Simulation summary

Compound, Symmetry, Functional, Bulk modulus [GPa], experiment
Sr6FeRh3O12, "R32, no. 155", r2SCAN+U, 127, -
Ba2Sn2Bi, "Immm, no. 71", r2SCAN, 35, -
CsPt2S3, "R-3m, no. 166", r2SCAN, 35, -
BaP2, "P2_1/c, no. 14", r2SCAN, 38, -
CuZn2InSe4, "Cm, no. 8", r2SCAN, 62, -
BiAs, "R3m, no. 160", r2SCAN+rVV10, 46, -
HoBr3, "C2/m, no. 12", r2SCAN+rVV10, 13, -
NiS3O9, "Cc, no. 9", r2SCAN+U, 30, -
cubic Y2O3, Ia-3, r2SCAN, 149, "bulk modulus 146 GPa (powder, equation of state)"
beta-CuI, "P6_3mc, no. 186", r2SCAN, 43, "CuI (F-43m): bulk modulus 36.6 GPa (powder, high-pressure neutron diffraction)"
La3Ni2Cu3, "Cmcm, no. 63", r2SCAN, 67, -
Sc3GaO6, "R-3, no. 148", r2SCAN, 190, -